At the DFT (r2SCAN) level, NiV2S4 in C2/m (on the lattice of NiAl2S4) (remark: doubtful) shows a ν_VRH of 0.225, a longitudinal sound velocity vl (polycrystalline) of 5.931 km s⁻¹, a polycrystalline transverse sound velocity of 3.535 km s⁻¹ and a Debye temperature from elastic constants of 456.5 K.

At the DFT-PBEsol level, diterbium trioxide (Tb2O3) in P-3m1 ((0001) biaxial strain, ε = +2%) shows a magnetic moment of 2.40 μB per atom.

According to hybrid DFT (HSE06), cubic tantalum(IV) carbide (under uniaxial strain of +1.6% in the [110] direction, other dimensions fixed) has a DOS near EF (about ±0.2 eV) of 0.255 states/eV per atom, an average electron speed at the Fermi level of 11.76 10⁵ m/s, an E(ε) − E(0) of 5.440 meV atom⁻¹ and an axial stress under uniaxial loading (tensile positive) of 9.781 GPa.

At the DFT (r2SCAN) level, MgCaLi2I6 in R3 shows a frequency of the lowest Γ-point optical mode (negative values denote imaginary frequencies) of 45.01 cm-1.

At the PET-OMat-S (machine-learned potential) level, Al5AgCo4 in P4/mmm shows a frequency of the lowest Γ-point optical mode (negative values denote imaginary frequencies) of 61.53 cm-1.

At the hybrid DFT (HSE06) level, PdV4 in Fmmm (4 GPa) shows a DOS near EF (about ±0.2 eV) of 0.718 states/eV per atom.

At the HSE06+D3(BJ) level, C6H14O5 in C2 (at 6 GPa) shows an atomic volume of 6.3 A^3/atom. Experimentally, C6H14O5 (C2) at ambient pressure has a volume of 7.92 Å³/atom (296 K, diffraction).

At the HSE12 level, Sn3TiSSe7 in P3m1 (1 GPa) shows a calculated bandgap energy of 1.02 eV.

According to HSE06+BSE, Al2Ga2NAs3 in P-4m2 has a median optical excitation energy of 4.491 eV.

According to OFR2, PtFe7 in P4/mmm has a reflectance R at λ = 589 nm of 57.24 %, a refractive index at a wavelength of 589 nm of 3.034, an extinction coefficient at 589 nm of 3.480, a refractive index at a wavelength of 193 nm of 1.359 and an extinction coefficient at 193 nm of 1.890.

According to DFT-PBEsol, AlGa5P2As4 in Pmm2 has a compression modulus of 75 GPa.

At the rev-vdW-DF2 level, SiSbTe3 in Cm shows an atomic volume of 29.0 A^3/atom.